Calculated properties

tetragonal TiNb₂CN₂ (I4mm, #107), +1.6% [001] uniaxial strain
functional: GGA-PBE
average strain perpendicular to the loading direction: -0.252 %

tetragonal YSi₂TaO₈ (I4̄m2, #119)
functional: HSEsol
theoretical energy gap: 5.16 eV

orthorhombic YSc₂N₃ (Immm, #71)
functional: GGA-PBEsol
VRH shear modulus G: 145.7 GPa
Hill-averaged Young's modulus: 349.7 GPa
Hill-averaged Poisson ratio: 0.200
longitudinal wave velocity of the polycrystalline aggregate: 8.826 km s⁻¹
S-wave velocity of the polycrystalline material: 5.405 km s⁻¹
θD from the mean sound velocity: 770.6 K

orthorhombic Ga₃PAsBi (Imm2, #44)
functional: LDA
theoretical energy gap: 0.00 eV

B1 niobium(IV) carbide
functional: AM05
electronic density of states near the Fermi level (within about 0.2 eV): 0.370 states/eV per atom
average Fermi velocity: 8.043 10⁵ m/s
Drude plasma energy ħω_p averaged over directions: 7.441 eV
orientationally averaged ρλ figure of merit: 7.224 10⁻¹⁶ Ω m²

monoclinic YScAl₂N₄ (P2/m, #10)
functional: GGA-PBEsol
heat of formation: -1.51 eV per atom

cubic potassium metal (K) (Fm3̄m, #225)
functional: GGA-PBE
electronic density of states near the Fermi level (within about 0.2 eV): 0.776 states/eV per atom
average Fermi velocity: 8.015 10⁵ m/s
Drude plasma energy ħω_p averaged over directions: 4.164 eV
orientationally averaged ρλ figure of merit: 22.37 10⁻¹⁶ Ω m²
experimental value: K (Im-3m): plasma energy = 3.9 eV

cubic manganese(II) telluride (MnTe) (Fm3̄m, #225)
functional: GGA-PBEsol
remark: without LO-TO splitting
highest-frequency Γ mode without LO–TO splitting: 151 cm⁻¹
experimental value: MnTe (F-43m): highest zone-centre phonon = 190 cm⁻¹ (film, 17 K, Raman scattering)

Ta2O5 (Cmmm), -1% biaxial strain in the (100) plane
functional: GGA-PBEsol
remark: without LO-TO splitting
highest-frequency Γ mode without LO–TO splitting: 873 cm⁻¹

tetragonal PbSiGe₂ (P4̄m2, #115)
functional: revPBE
electronic density of states near the Fermi level (within about 0.2 eV): 0.083 states/eV per atom

hexagonal NbWS₂Se₂ (P6̄m2, #187)
functional: GGA-PBE
electronic density of states near the Fermi level (within about 0.2 eV): 0.471 states/eV per atom

HfTa4NbC6 (P3m1), -1.2% uniaxial strain along [11-20]
functional: GGA-PBEsol
volume per atom: 11.1 Å^3/atom

Cr2IBr5, sheet
functional: GGA-PBE
net magnetic moment μ: 0.75 μ_B/atom

ordered VS₀.₅Se₁.₅, 2D slab, in the W₂SSe₃ lattice
functional: r²SCAN
remark: doubtful
E_vac − E_CBM: 5.24 eV

rock-salt caesium chloride
functional: LDA
volume per atom: 38.2 Å^3/atom
experimental value: volume = 43.24 Å³/atom (diffraction)

tetragonal KCuH₃ (I4/mcm, #140), -2.4% [110] uniaxial strain
functional: GGA-PBEsol
remark: doubtful: the cells may differ in a second way, such as a distortion that only some of them made, so their differences needn't come from the stated change
average distance from each atom to its closest neighbor: 1.816 Å

trigonal Zn₃S₂Se (P3m1, #156), at p = 1.5 GPa
functional: rSCAN
CBM effective mass: 0.18 m_e

rhombohedral Cr₃Co₂ZnO₈ (R3̄m, #166)
functional: PBE+U
highest spin magnetic moment among all atomic sites: 2.880 Bohr magnetons

alpha-trilithium nitride, +2% biaxial (0001) strain at constant perpendicular cell length
functional: GGA-PBE
energy relative to the unstrained structure: 3.989 meV per atom
mean in-plane normal stress in the tension-positive convention: 2.756 GPa

tetragonal NaCuSe (P4/nmm, #129)
functional: GGA-PBE
remark: without LO-TO splitting
highest-frequency Γ mode without LO–TO splitting: 173 cm⁻¹

orthorhombic ordered ZnSe₀.₅Te₀.₅ (Pmn2₁, #31)
functional: PBEsol+D3
theoretical smallest direct gap: 0.963 eV
experimental value: ZnSe0.5Te0.5 (alloy, F-43m): band gap = 2.3 eV

orthorhombic Si₃CGe₂ (Imm2, #44), (001)-plane biaxial strain: +3%
functional: GFN1-xTB (tight binding)
electronic density of states near the Fermi level (within about 0.2 eV): 0.038 states/eV per atom
energy relative to the unstrained structure: 14.80 meV per atom
mean in-plane normal stress in the tension-positive convention: 4.217 GPa

triclinic In₄P₃Cl₃ (P1̄, #2)
functional: PBE+D3(BJ)
longest Cl–neighbour distance in the first coordination sphere: 2.860 Å

Au6SbAsO8 (P23), on the lattice of Ag6SbAsO8
functional: GGA-PBEsol
electronic density of states near the Fermi level (within about 0.4 eV): 0.435 states/eV per atom